Calculated properties

Within r²SCAN+SOC, Cu4Sc2Mg2B (I4/mmm, #139) is found to have a cell volume per atom of 15.3 A^3/atom.
Fr5HBr4 (I4/m) was studied in PET-MAD-S 1.6 (machine-learned potential), where its cell volume per atom equals 46.7 A^3/atom.
Within r²SCAN+SOC, MoNbHf (Imma, #74) is found to have a cell volume per atom of 18.8 A^3/atom.
ordered Ba0.375Sr0.625Ge2 (Pm, #6) was studied in PBEsol, where its cell volume per atom equals 27.2 A^3/atom.
SnSi6C (P-42m) (+1.2% biaxial strain in the (001) plane) was studied in BLYP, where its cell volume per atom equals 20.2 A^3/atom.
LaTi2TaO8 (I-4m2) was studied in r2SCAN, where its cell volume per atom equals 13.1 A^3/atom.
Within r²SCAN+SOC, SrNb2Pt2 (I4/mmm) is found to have a cell volume per atom of 21.7 A^3/atom.
BaLi2Te2 (I4/mmm, #139) was studied in r2SCAN, where its cell volume per atom equals 28.7 A^3/atom.
Within AM05, Ba2NiCu (Amm2) is found to have a cell volume per atom of 30.3 A^3/atom.
As measured, unstrained Li2O (Fm-3m) has a volume of 8.19 Å³/atom (diffraction). Within rigid-ion Morse (force field), α-lithium oxide (-1.5% biaxial strain in the (110) plane) is found to have a cell volume per atom of 8.1 A^3/atom.
ordered SnS0.25Se0.5Te0.25 (P2/m, #10) was studied in r²SCAN+rVV10, where its cell volume per atom equals 27.3 A^3/atom.
Within PET-MAD-S 1.6 (machine-learned potential), MgSc2O4 (Fd-3m) is found to have a cell volume per atom of 11.9 A^3/atom.
Y2ZnPt3 (R-3m) was studied in rVV10, where its cell volume per atom equals 19.3 A^3/atom.
Within AM05, La2OTe2 (Ibam, #72) is found to have a cell volume per atom of 27.4 A^3/atom.
Within HSE06, Sc3RhS6 (R-3, #148) is found to have a cell volume per atom of 19.7 A^3/atom.
Within PET-OMat-S (machine-learned potential), ordered CdS0.25Se0.75 (Pm, #6) (+0.8% biaxial strain in the (001) plane) is found to have a cell volume per atom of 29.2 A^3/atom.
Within optB88-vdW, Mo2TaN3 (Amm2, #38) is found to have a cell volume per atom of 10.5 A^3/atom.
Within r2SCAN, SnPb2Si5 (Cm) is found to have a cell volume per atom of 26.3 A^3/atom.
ordered Cd0.2Zn0.8S0.6Te0.4 (R3m, #160) (at 1 GPa) was studied in HSE06, where its cell volume per atom equals 24.2 A^3/atom.
Within optB88-vdW+U, LuCuO2 (P63/mmc) is found to have a cell volume per atom of 14.7 A^3/atom.
As measured, Lu2Si2O7 (C2/m) has a volume of 12.51 Å³/atom (293 K, diffraction). Within r²SCAN+rVV10, Lu2Si2O7 (C2/m) is found to have a cell volume per atom of 12.4 A^3/atom.
Within PBEsol, Cu2MgSrAs2 (P-3m1, #164) is found to have a cell volume per atom of 18.6 A^3/atom.
TiSTe (R-3m, #166) was studied in rVV10, where its cell volume per atom equals 24.2 A^3/atom.
tungsten trisulfide (Pmma, #51) was studied in HSE06 (remark: doubtful: it relaxed to a cell whose proportions differ from the given one's by over 8%), where its cell volume per atom equals 32.2 A^3/atom.